Simulation summary

According to DFT-PBE, zinc-blende AgI has a volume of 36.6 A^3/atom. In the lab, it shows a volume of 34.31 Å³/atom (diffraction). According to LAK, TiSiO4 in I-4 (on the lattice of GeSiO4) has a calculated minimum vertical band gap of 5.139 eV.